Simulation summary

nickeline (nickel arsenide) (P6₃/mmc, No. 194); WC; density of states N(E) averaged over approximately EF ± 0.2 eV 0.575 states/eV per atom; mean Fermi velocity ⟨vF⟩ 5.399 10⁵ m/s
CrTiCN (R3m), -1% biaxial strain in the (0001) plane; PBEsol (remark: doubtful); magnetic moment per atom 0.29 μ_B/atom
B2NP (P-6m2), at 1 GPa; GFN1-xTB (tight binding); lowest Γ-point phonon frequency excluding acoustic modes (imaginary reported as negative) -478.2 cm⁻¹
Cu2Te (Cmcm); r²SCAN; atomic volume 20.7 Å^3/atom
In₂AlN₃ (I-4m2, No. 119); PBE0@PBE; calculated band-gap energy 2.08 eV
TaVNb2S8, sheet, +2.4% biaxial strain in its plane; PBEsol; magnetic moment per atom 0.15 μ_B/atom
NaInTe₂ (I4/mcm, No. 140), under an applied pressure of 2 GPa; HSE06@PBE; calculated minimum direct band gap 1.446 eV
Dy₂NiAl₁₂ (P4/nbm, No. 125); PBE; cell length a 5.893 Å; unit cell dimension c 16.12 Å
NiCu (P-6m2, No. 187); MACE-MPA-0 (machine-learned potential); atomic volume 11.4 Å^3/atom
Ru₂IrNi (P2/m, No. 10), under an applied pressure of 5 GPa; PBE; atomic volume 13.1 Å^3/atom
Zn₅SeTe₄ (R3m, No. 160); AM05; calculated band-gap energy 0.73 eV
half-Heusler TiNiSi; rev-vdW-DF2; hole effective mass (harmonic mean over directions) 1.154 m_e
LiCo₂O₃ (C2/c, No. 15); PBEsol; crystal density 5.768 g cm⁻³; mean NN distance 1.948 Å; cell length a 5.006 Å; b 8.601 Å; unit cell dimension c 9.432 Å; lattice parameter β (conventional cell) 101.5 °
GeSi₅N₈ (Pm, No. 6), +0.75% equibiaxial strain in (001); PBE; atomic volume 11.0 Å^3/atom
IrAl₃ (R-3m, No. 166), -0.8% axial strain in the [1-100] direction; r²SCAN; atomic volume 15.0 Å^3/atom
HfVCN (R3m, No. 160); PBEsol (remark: without LO-TO splitting); highest-frequency Γ mode without LO–TO splitting 684 cm⁻¹
Nb2Si4C5 (R-3m); r2SCAN+SOC; density of states N(E) averaged over approximately EF ± 0.4 eV 0.197 states/eV per atom
VTa₂Si₆ (Fmmm, No. 69); SevenNet-l3i5 (machine-learned potential); enthalpy of formation -0.39 eV per atom
Cu₂Sc₂S₃Se (C2, No. 5), under an applied pressure of 1 GPa; GLLB-SC (remark: doubtful); hole effective mass (harmonic mean over directions) 2.191 m_e
Al₄NP₃ (R3m, No. 160); BLYP; effective mass of electrons 0.21 m_e
Li3Cr2Zn3 (P4mm), +1.5% biaxial strain in the (001) plane; PBE; cell length a 4.058 Å; unit cell dimension c 7.733 Å; crystal density 4.186 g cm⁻³; mean NN distance 2.725 Å; shortest center-to-vertex distance in the Zn coordination polyhedron 2.684 Å; longest Zn–X distance (X = first-shell neighbor) 2.870 Å
AgGaSeS (I212121), -3% biaxial strain in the (001) plane; PBE0@PBE; calculated minimum direct band gap 2.522 eV; vs expt.: AgGaSeS (alloy, I-42d): band gap 2.33 eV (nanostructure, UV-vis absorption edge extrapolation)
delta-ZrH2 (Fm-3m); PET-OMat-S (machine-learned potential); enthalpy of formation -0.59 eV per atom; vs expt.: ZrH2 (I4/mmm): formation enthalpy -40.4 kcal/mol (single crystal, 298.15 K)
TaNbO₅ (Cm, No. 8); PBE; cell length a 13.01 Å; b 3.859 Å; unit cell dimension c 3.962 Å; crystal density 5.910 g cm⁻³; mean NN distance 1.876 Å; lattice parameter β (conventional cell) 90.55 °